formula; space group; system; expt.; functional; remark; result
orthorhombic BaV₂O₆·H₂O; P2₁2₁2₁; -; -; vdW-DF-cx; -; "cell parameter a 7.340 Å; b-axis lattice constant 8.970 Å; unit-cell edge length c 9.778 Å"
cubic CeOs₄P₁₂; Im-3; -; -; optB86b-vdW; -; volume per atom 16 Å3/atom
spinel CdCr₂O₄; -; -; volume = 11.34 Å³/atom (diffraction); PBE+D3; -; volume per atom 11 Å3/atom
GaInO₃ II; -; single point on the r2SCAN geometry; GaInO3 (β-Ga2O3 type, C2/m): band gap = 3.3 eV (approximate); DD-r2SCANH with spin-orbit coupling; -; calculated bandgap 4.3 eV
orthorhombic B₃Ba₅FO₉; Pnma; -; -; B3LYP; -; formation enthalpy -3.2 eV/atom
jacobsite (Fe₂MnO₄); -; -; ordered moment = 4.6 μB (spinel, for Mn, 4.2 K, tetrahedral A site, neutron diffraction), ordered moment = 4.6 μB (spinel, for Fe, 4.2 K, octahedral B site, neutron diffraction); DFT-r2SCAN; -; "μ_spin(Mn) 3.69 Bohr magnetons; μ_spin(Fe) 3.87 Bohr magnetons"
orthopyroxene-type GeMnO₃; -; -; -; r2SCAN+D3; D3 may have made this false; formation enthalpy -1.9 eV/atom
C40 Si₂V; P6₄22; -; longitudinal speed of sound = 8.757 km/s (ultrasonic), transverse speed of sound = 5.54 km/s (by ultrasonic measurement), Debye temperature = 660 K (calorimetric, low-temperature specific heat); optB86b-vdW; -; "longitudinal sound velocity 8.95 km/s; transverse speed of sound 5.64 km/s; Debye temp. 792 K"
hexagonal Mn₂Mo₃O₈; P6₃mc; -; volume = 11.50 Å³/atom (diffraction); revPBE+D3; D3 may have made this false; volume per atom 11 Å3/atom
tetragonal AuSi₃Sr; I4mm; -; -; revPBE; -; formation enthalpy -0.3 eV/atom
rutile-type O₂Ru; -; -; a = 4.49, c = 3.106 Å; DFT-HSE06; -; "cell parameter a 4.497 Å; unit-cell edge length c 3.096 Å"
L21 Co₂GeMn; -; -; -; OFR2; -; volume per atom 11 Å3/atom